Computed values

Formula; Space group; Theory; Atomic volume [Å³ per atom]; observed
Ba₂LaRuO₆; No. 2; DFT (r2SCAN); 15.7; volume = 15.59 Å³/atom (diffraction)